1. Fe2Co2PdNi3 (Pmm2): MACE-MPA-0 (machine-learned potential) (remark: without LO-TO splitting) highest optical phonon frequency at Γ 243 cm^-1
2. Au₂Pb (Fd-3m), (110) biaxial strain, ε = +3.6%: DFT-r2SCAN (remark: without LO-TO splitting) highest optical phonon frequency at Γ 173 cm^-1
3. TiMo₃Te₈ (P-6m2): rVV10 (remark: without LO-TO splitting) highest optical phonon frequency at Γ 270 cm^-1
4. Al2PAs (R3m): DFT-PBE (remark: without LO-TO splitting) highest optical phonon frequency at Γ 408 cm^-1
5. titanium monosilicide (Cmmm), (100) biaxial strain, ε = -2.4%: PET-OMAD-S (machine-learned potential) (remark: without LO-TO splitting) highest optical phonon frequency at Γ 392 cm^-1
6. OsAl2 (I4/mmm), -0.8% biaxial strain in the (001) plane: PET-OMAD-S (machine-learned potential) (remark: without LO-TO splitting) highest optical phonon frequency at Γ 447 cm^-1
7. NbCu (R-3m): SevenNet-l3i5 (machine-learned potential) (remark: without LO-TO splitting) highest optical phonon frequency at Γ 175 cm^-1
8. 3R-molybdenum diselenide, biaxially strained by +2% in the (0001) plane, cell otherwise fixed: PBE+D3(BJ) (remark: without LO-TO splitting) highest optical phonon frequency at Γ 339 cm^-1; vs experiment: MoSe2 (monolayer, P63/mmc): highest zone-centre phonon = 355.1 cm⁻¹ (monolayer, 4 K, near-resonant Raman)